Computed values

At the GFN1-xTB (tight binding) level, In₄AsN₃ [P4̄3m] shows a shear modulus (Hill average) of 15.76 GPa, a Young's modulus (Hill average) of 43.97 GPa, an elastic constant C11 of 92.64 GPa, an elastic constant C12 of 58.22 GPa, an elastic constant C44 of 14.86 GPa and a Poisson's ratio (Hill average) of 0.395. At the PET-OMat-S+D3(BJ) (machine-learned potential) level, Bi₄SbAs₃Se₆Te₆ [Pm] shows a shear modulus (Hill average) of 20.57 GPa, a Young's modulus (Hill average) of 52.49 GPa, a highest zone-centre vibration of the computed cell of 210.6 cm⁻¹ and an energy of mixing from Bi2Sb2Se3Te3 and Bi2As2Se3Te3 in the Cm structure of 2.273 meV/atom. At the PBEsol level, Ga5AsSb4 [I-4] shows a shear modulus (Hill average) of 32.28 GPa, a Young's modulus (Hill average) of 80.14 GPa, an elastic constant C11 of 88.38 GPa, an elastic constant C12 of 31.02 GPa, an elastic constant C13 of 36.09 GPa and an elastic constant C33 of 81.74 GPa. According to MACE-MPA-0 (machine-learned potential), ordered CuGa₀.₅Al₀.₅O₂ [P6̄m2] has a shear modulus (Hill average) of 63.99 GPa, a Young's modulus (Hill average) of 168.2 GPa, an elastic constant C11 of 232.4 GPa, an elastic constant C12 of 79.18 GPa, an elastic constant C13 of 86.78 GPa and an elastic constant C33 of 442.8 GPa. According to PBEsol, ordered In₀.₅Ga₀.₅Sb [P3m1] (remark: doubtful) has a shear modulus (Hill average) of 22.01 GPa, a Young's modulus (Hill average) of 57.14 GPa, an elastic constant C11 of 75.69 GPa, an elastic constant C12 of 36.70 GPa, an elastic constant C13 of 25.67 GPa and an elastic constant C33 of 97.70 GPa. According to PBE, MgSiO₃ [C2/m] has a shear modulus (Hill average) of 60.89 GPa and a Young's modulus (Hill average) of 162.1 GPa. In experiments on MgSiO3 (perovskite, Pnma), the shear modulus is 184.2 GPa (298 K, Voigt-Reuss-Hill average). In experiments on MgSiO3 (phase not stated), the Young's modulus is 90 GPa (ceramic). According to EAM (force field), MgAg [R3̄m] (remark: doubtful: it relaxed to a cell whose proportions differ from the given one's by over 8%) has a shear modulus (Hill average) of 19.47 GPa, a Young's modulus (Hill average) of 53.06 GPa, an elastic constant C11 of 104.5 GPa, an elastic constant C12 of 53.15 GPa, an elastic constant C13 of 39.50 GPa and an elastic constant C33 of 106.6 GPa. At the MEAM (force field) level, MnCoNi [P3m1] shows a shear modulus (Hill average) of 69.65 GPa, a Young's modulus (Hill average) of 185.3 GPa, an elastic constant C11 of 291.2 GPa, an elastic constant C12 of 131.9 GPa, an elastic constant C13 of 124.8 GPa and an elastic constant C33 of 291.2 GPa. According to PBE, GaP has a shear modulus (Hill average) of 52.04 GPa, a Young's modulus (Hill average) of 127.6 GPa, an elastic constant C11 of 127.9 GPa, an elastic constant C12 of 52.68 GPa, an elastic constant C44 of 64.69 GPa and a highest zone-centre vibration of the computed cell of 348.4 cm⁻¹. Measurements on it find a shear modulus of 56.5 GPa, a Young's modulus of 142 GPa, a C11 of 141.2 GPa (cubic ZnS structure), a C12 of 62 GPa and a C44 of 71.6 GPa (zincblende). According to SevenNet-0 (machine-learned potential), ordered InGa₀.₅Al₁.₅PN₂ [P1] has a shear modulus (Hill average) of 38.51 GPa, a Young's modulus (Hill average) of 102.3 GPa, a highest zone-centre vibration of the computed cell of 555.8 cm⁻¹, an energy of mixing from In2GaAl3N6 and In2GaAl3P6 in the P31m structure of 173.6 meV/atom, a Poisson's ratio (Hill average) of 0.329 and a Vickers hardness (empirical estimate) of 5.814 GPa. At the SevenNet-l3i5 (machine-learned potential) level, CoNiGeSi [P2₁] shows a shear modulus (Hill average) of 47.43 GPa, a Young's modulus (Hill average) of 130.7 GPa, a Poisson's ratio (Hill average) of 0.378, a longitudinal speed of sound in a polycrystal of 5.649 km/s, a transverse speed of sound in a polycrystal of 2.504 km/s and an elastic Debye temperature of 367.6 K. According to SevenNet-0 (machine-learned potential), La₃TiAl₂O₉ [P3̄m1] has a shear modulus (Hill average) of 70.65 GPa, a Young's modulus (Hill average) of 186.8 GPa, a highest zone-centre vibration of the computed cell of 727.2 cm⁻¹, an energy of mixing from LaAlO3 and LaTiO3 in the Pm-3m structure of 11.50 meV/atom, a Poisson's ratio (Hill average) of 0.322 and a longitudinal speed of sound in a polycrystal of 6.501 km/s. At the PET-OMAD-S (machine-learned potential) level, Mg2AlIn3S8 [R-3m] shows a shear modulus (Hill average) of 25.50 GPa, a Young's modulus (Hill average) of 68.18 GPa, a highest zone-centre vibration of the computed cell of 361.6 cm⁻¹ and an energy of mixing from MgIn2S4 and MgAl2S4 in the Fd-3m structure of 11.01 meV/atom. At the PET-OMAD-S (machine-learned potential) level, Zr₂TiNb₃ [P6̄m2] shows a shear modulus (Hill average) of 12.62 GPa, a Young's modulus (Hill average) of 36.64 GPa, an elastic constant C11 of 166.3 GPa, an elastic constant C12 of 130.7 GPa, an elastic constant C13 of 79.20 GPa and an elastic constant C33 of 225.0 GPa. At the PBE level, rock-salt SrSe shows a shear modulus (Hill average) of 27.92 GPa, a Young's modulus (Hill average) of 68.38 GPa, an elastic constant C11 of 93.03 GPa, an elastic constant C12 of 15.49 GPa, an elastic constant C44 of 22.36 GPa and a Poisson's ratio (Hill average) of 0.224. According to SevenNet-l3i5 (machine-learned potential), ordered NiGe₀.₅Si₀.₅ [Pmc2₁] has a shear modulus (Hill average) of 49.49 GPa and a Young's modulus (Hill average) of 134.9 GPa. According to PET-OMat-S (machine-learned potential), ordered Sn₁.₅Ge₀.₅SiN₄ [Pm] has a shear modulus (Hill average) of 51.24 GPa and a Young's modulus (Hill average) of 136.3 GPa. At the PET-OMat-S (machine-learned potential) level, SrZrBi2 [R-3m] shows a shear modulus (Hill average) of 17.41 GPa, a Young's modulus (Hill average) of 46.42 GPa, an elastic constant C11 of 66.25 GPa, an elastic constant C12 of 27.94 GPa, an elastic constant C13 of 43.00 GPa and an elastic constant C33 of 57.39 GPa. At the r²SCAN level, ordered In₀.₅Ga₀.₅P₀.₅As₀.₅ [I2₁2₁2₁] shows a shear modulus (Hill average) of 40.45 GPa, a Young's modulus (Hill average) of 101.9 GPa, an energy of mixing from In2PAs and Ga2PAs in the P-4m2 structure of 10.43 meV/atom, a Poisson's ratio (Hill average) of 0.259, a Vickers hardness (empirical estimate) of 6.107 GPa and a longitudinal speed of sound in a polycrystal of 4.988 km/s. According to MACE-MPA-0 (machine-learned potential), HfNbGe₂O₈ [P422] has a shear modulus (Hill average) of 75.99 GPa, a Young's modulus (Hill average) of 204.4 GPa, an elastic constant C11 of 314.4 GPa, an elastic constant C12 of 214.2 GPa, an elastic constant C13 of 124.7 GPa and an elastic constant C33 of 419.9 GPa. According to PET-OMAD-S+D3(BJ) (machine-learned potential), ordered In₀.₈Al₀.₂As [R3m] has a shear modulus (Hill average) of 26.59 GPa, a Young's modulus (Hill average) of 69.74 GPa, an elastic constant C11 of 102.5 GPa, an elastic constant C12 of 42.96 GPa, an elastic constant C13 of 37.79 GPa and an elastic constant C33 of 112.1 GPa. According to PET-MAD-S 1.6 (machine-learned potential), GaVC₂ [P6₃mc] has a shear modulus (Hill average) of 70.34 GPa, a Young's modulus (Hill average) of 185.7 GPa, an elastic constant C11 of 290.7 GPa, an elastic constant C12 of 136.2 GPa, an elastic constant C13 of 112.4 GPa and an elastic constant C33 of 253.6 GPa. At the PBE level, ordered Al₀.₇₅In₀.₂₅P₀.₂₅As₀.₅Sb₀.₂₅ [Pmm2] shows a shear modulus (Hill average) of 34.29 GPa, a Young's modulus (Hill average) of 86.46 GPa, a highest zone-centre vibration of the computed cell of 408.4 cm⁻¹, an energy of mixing from In4PAs2Sb and Al4PAs2Sb in the Pmm2 structure of 8.199 meV/atom, a Poisson's ratio (Hill average) of 0.261 and a Vickers hardness (empirical estimate) of 5.178 GPa. At the PET-MAD-S 1.6 (machine-learned potential) level, ordered Cd₀.₄Hg₀.₂Zn₀.₄S [R3m] shows a shear modulus (Hill average) of 19.89 GPa, a Young's modulus (Hill average) of 53.96 GPa, an elastic constant C11 of 86.37 GPa, an elastic constant C12 of 49.79 GPa, an elastic constant C13 of 44.51 GPa and an elastic constant C33 of 118.8 GPa.